Computed values

Crystal & Space group & experiment & Functional & High-frequency dielectric constant ε_∞ (r2SCAN) \\
\hline
AuInTe2 & C2/c & - & r²SCAN & 9.84 \\
Sr3Al3Ge2SbO14 & P321 & - & r²SCAN & 3.06 \\
NaMgBO3 & C2/c & - & r²SCAN & 2.60 \\
In3SbS6 & P21/m & - & r²SCAN & 7.55 \\
Rb2HgSnS4 & C2 & - & r²SCAN & 4.57 \\
α-gallium orthophosphate & - & electronic permittivity 2.57 (optical) & r²SCAN & 2.60 \\
K2ThS3 & C2/m & - & r²SCAN & 4.08 \\
BiZn2VO6 & P-1 & - & r²SCAN & 4.60 \\
Sr14Nb6O29 & P1 & - & r²SCAN & 3.72 \\
Ba2ZnMoO6 & Fm-3m & - & r²SCAN & 4.94 \\
tetragonal magnesium fluoride & - & electronic permittivity 1.9 (rutile) & r²SCAN & 1.95 \\
AgTeO3 & P21/m & - & r²SCAN & 5.02 \\
vanadyl arsenate & Cc & - & r²SCAN & 4.34 \\
Cd2Si2AsP3 & C2 & - & r²SCAN & 10.01 \\
δ-gallium(II) selenide & - & GaSe (phase not stated): electronic permittivity 7.443 (high frequency) & r²SCAN & 6.76 \\
CuIn2AsTe2 & I-4m2 & - & r²SCAN & 13.64 \\
K2GeSi6O15 & P-1 & - & r²SCAN & 2.52 \\
indium tellurate & P321 & - & r²SCAN & 3.98 \\
chalcopyrite silver aluminium telluride & - & - & r²SCAN & 7.57 \\
In3GaO6 & Ia-3 & - & r²SCAN & 4.26 \\